Calculated properties

1. pyrochlore yttrium dititanate (Fd-3m): B3LYP theoretical VBM–CBM gap 4.72 eV
2. TlTiO(PO4) (Pna21): HSE06, corrected for spin-orbit coupling theoretical VBM–CBM gap 4.08 eV
3. rock-salt barium monoxide (Fm-3m), on the r2SCAN structure: HSE theoretical VBM–CBM gap 3.32 eV [lab value: band gap = 3.95 eV]
4. tetragonal perovskite lead titanium oxide: HSE06, corrected for spin-orbit coupling theoretical VBM–CBM gap 3.19 eV
5. Cs3Bi2I6Cl3 (P-3m1), on the r2SCAN+rVV10 structure: an optimally tuned hybrid with spin-orbit coupling theoretical VBM–CBM gap 2.67 eV [lab value: optical gap = 2.07 eV]
6. bismuthinite (bismuth trisulfide): OFR2 theoretical VBM–CBM gap 1.41 eV [lab value: band gap = 1.3 eV (298 K)]
7. tetragonal scheelite bismuth orthovanadate, on the r2SCAN structure: DD-r2SCANH with spin-orbit coupling theoretical VBM–CBM gap 3.34 eV
8. beta-uranyl oxide: r2SCAN0 theoretical VBM–CBM gap 4.35 eV [lab value: band gap = 2.17 eV (experimental value quoted from Idriss)]
9. In4Se3 (Pnnm): r2SCAN0 theoretical VBM–CBM gap 1.69 eV [lab value: band gap = 0.65 eV (approximate)]
10. Tl3AsS4 (Pnma), on the r2SCAN+rVV10 structure: PBE0 theoretical VBM–CBM gap 2.84 eV [lab value: band gap = 1.8 eV]
11. normal spinel magnesium aluminum oxide: r2SCANh theoretical VBM–CBM gap 7.16 eV
12. K3NaSn3Se8 (P4/nbm), on the r2SCAN+rVV10 structure: mTASK theoretical VBM–CBM gap 2.64 eV [lab value: K3NaSn3Se8 (tetragonal): band gap = 2.2 eV]